Computed values

Crystal	Space group	Case	Method	Result	measured
Tl₄SiS₄	#9	-	HSEsol	total magnetic moment per atom 0.0 μ_B/atom	-
cesium rhodium oxide CsRhO₂	#194	-	r2SCAN+rVV10	volume per atom 15 Å3/atom	-
Cr2Te3	Ia-3	-	r2SCAN meta-GGA	volume per atom 26 Å3/atom	Cr2Te3 (P-31c): volume = 24.27 Å³/atom (diffraction)
YNp₂CN₂	#129	-	r2SCAN meta-GGA	ΔHf -1.2 eV per atom	-
InSbTe₂	#166	-	HSE06 hybrid DFT	calculated bandgap energy 0.0 eV	-
Th₃Zr₂Pt₅Sn₅ intermetallic	#160	-	r2SCAN meta-GGA	ΔHf -1.1 eV per atom	-
rock-salt AgBr	Fm-3m	-	HSE06 hybrid DFT	calculated smallest direct gap 3.70 eV; density ρ 6.29 g cm⁻³; E_compound − E_competing phases 35 meV/atom	density = 6.47 g/cm³ (single crystal, 293 K); AgBr (phase not stated): smallest direct gap = 4.44 eV (4.2 K, exciton peak plus binding energy, optical absorption)
cesium mercury cobalt fluoride CsHgCoF₆	#119	transition: Néel	PBE force theorem, mean field	mean-field T_N from force-theorem exchange parameters 181 K	-